With MACE-MPA-0 (machine-learned potential), we obtain for intermetallic Mn4Fe3Ni (P4/mmm, #123) a ΔH_f of 0.05 eV atom⁻¹.
When NbO (Pm-3m) at ambient pressure is measured, the volume is 12.44 Å³/atom (diffraction). With PBEsol, we obtain for NbO (Pm-3m) (at 5 GPa) a volume per atom of 12.0 Å³/atom.
Calculations on the lithium yttrium iodide LiYI4 (C2/m, #12) with r²SCAN+D3(BJ) yield a volume per atom of 37.0 Å³/atom.
Calculations on Ru2Al3 (I4/mmm) (-1.5% biaxial strain in the (110) plane) with r²SCAN yield a lattice parameter a of 3.069 Å, a unit cell dimension c of 14.05 Å, a volumetric mass density of 7.104 g/cm³, a mean distance to the closest neighbouring atom of 2.506 Å, a distance from ruthenium to the closest atom in its first coordination shell of 2.479 Å and a first-shell Ru bond distance (max.) of 3.069 Å.
Calculations on MgLaAgGe2 (F222) with HISS+SOC yield a calculated band-gap energy of 0.00 eV.
With B3LYP, we obtain for intermetallic KNaCd2Bi2 (P4mm, #99) a volume per atom of 34.0 Å³/atom.
Calculations on CsNa2P (Pmmn) with AM05 yield a softest optical mode frequency at q = 0 (negative if unstable) of 41.37 cm^-1.
Calculations on the bismuth titanium oxide BiTiO3 (R-3c, #167) with r²SCAN yield a ΔH_f of -2.17 eV atom⁻¹.
With EAM (force field), we obtain for intermetallic NiCuAl (Imma, #74) (remark: doubtful: it relaxed to a cell whose proportions differ from the given one's by over 8%) a bulk elastic modulus of 86 GPa.
Calculations on the lead molybdenum fluoride PbMoF6 (R-3, #148) with r²SCAN (remark: doubtful: it relaxed to a cell whose proportions differ from the given one's by over 8%) yield a softest optical mode frequency at q = 0 (negative if unstable) of 70.73 cm^-1.
Calculations on intermetallic Ti5MoCo4 (P4/mmm, #123) ((110) biaxial strain, ε = +1.5%) with EAM (force field) yield a strain energy per atom of 4.775 meV atom⁻¹ and an avg. in-plane stress (+ = tension) of 3.333 GPa.
Calculations on intermetallic TiRu6Rh (Fm-3m, #225) with revTPSS yield a volume per atom of 13.7 Å³/atom.
Calculations on intermetallic CaYPt2 (P4/mmm, #123) with PBEsol yield a volume per atom of 20.6 Å³/atom.
When SiC (6H, P63mc) at ambient pressure is measured, the thermal conductivity is 4.9 W/(cm K) (298 K), the thermal conductivity is 4.9 W/(cm K), or 490 W/(m K) (in the basal plane, 298 K) and the thermal conductivity is 273 W/(m K) (single crystal, along c, 300 K, semi-insulating). Calculations on 6H-SiC (under an applied pressure of 2.5 GPa) with PET-OMat-S (machine-learned potential) yield an orientation-averaged phonon thermal conductivity at 300 K of 344.9 W/mK, a lattice thermal conductivity perpendicular to the c axis at 300 K of 382.2 W/mK, a κ_L,c(300 K) of 270.4 W/mK and a mean κ_lat of the monoisotopic crystal at T = 300 K of 388.5 W/mK.
Calculations on GeSi3 (P-4m2, #115) ((001) biaxial strain, ε = +1.5%) with optPBE-vdW yield a volume per atom of 21.7 Å³/atom.
Calculations on Be6S5O (P31m, #157) ((0001) biaxial strain, ε = -0.8%) with PBEsol yield a static dielectric constant ε_0 of 7.8.
With LDA, we obtain for Co9Ni2Ir (P-62m) a calculated band-gap energy of 0.00 eV.
With MACE-MPA-0 (machine-learned potential), we obtain for Sr2AuBiO6 (C2/m) a volume per atom of 15.8 Å³/atom.
With vdW-DF3-opt1, we obtain for MgHN (Ama2, #40) a ΔH_f of -0.76 eV atom⁻¹.
Calculations on intermetallic Ag3In (Pmm2, #25) with WC (remark: doubtful: the k-mesh, or the interpolation on it, may be too coarse) yield an average DOS within approximately ±0.2 eV of the Fermi level of 0.287 states/eV per atom.
Calculations on intermetallic YCu4Al (F-43m, #216) with r²SCAN yield an average DOS within approximately ±0.2 eV of the Fermi level of 0.112 states/eV per atom.
As measured, SnO2 (P42/mnm) has a formation enthalpy of -577.6 kJ/mol (298 K). Calculations on the tin oxide SnO2 (Pbca, #61) with MACE-MPA-0 (machine-learned potential) yield a ΔH_f of -1.70 eV atom⁻¹.
With PET-OMat-S (machine-learned potential), we obtain for the hafnium titanium germanide HfTiGe4 (Amm2, #38) a softest optical mode frequency at q = 0 (negative if unstable) of 86.32 cm^-1.
In the lab, ZnSe (F-43m) shows a band gap of 2.82 eV. Calculations on zincblende ZnSe (F-43m, #216) with DD-r²SCANH yield a calculated E_g^dir of 2.676 eV.
Calculations on the sodium lithium oxide NaLi7O4 (Imm2, #44) with HSE06 yield a ΔH_f of -1.71 eV atom⁻¹.
Calculations on B2AsSb (R3m) with LMBJ yield a calculated band-gap energy of 1.09 eV.
Calculations on the magnesium zinc nitride Mg2ZnN2 (I4/mmm, #139) with HSE06 yield a calculated band-gap energy of 1.36 eV.
Calculations on the strontium gold phosphide Sr2AuP (Fm-3m, #225) with PBEsol yield an orientationally averaged effective hole mass (harmonic average) of 0.152 m_e, a VRH shear modulus G of 30.49 GPa, a VRH Young's modulus of 76.26 GPa, an elastic stiffness coefficient c11 of 108.6 GPa and an elastic stiffness coefficient c12 of 22.16 GPa.
With PET-OMAD-S (machine-learned potential), we obtain for the magnesium silver telluride MgAg2Te2 (P-3m1, #164) an elastic stiffness coefficient c44 of 27.86 GPa, a ν_H of 0.338, a speed of sound (longitudinal, polycrystalline) of 3.451 km s⁻¹, a shear sound speed (polycrystalline) of 1.709 km s⁻¹ and a θ_D^el of 197.1 K.
Calculations on intermetallic TaW3Mo4 (Pmmm, #47) ((100) biaxial strain, ε = +1.5%) with AM05 yield a calculated band-gap energy of 0.00 eV.
With PET-MAD-S 1.6 (machine-learned potential), we obtain for K2SCl4IBr (I4) a volume per atom of 29.2 Å³/atom.
With MS1, we obtain for VF2Cl2 (P2/c) a calculated band-gap energy of 0.74 eV.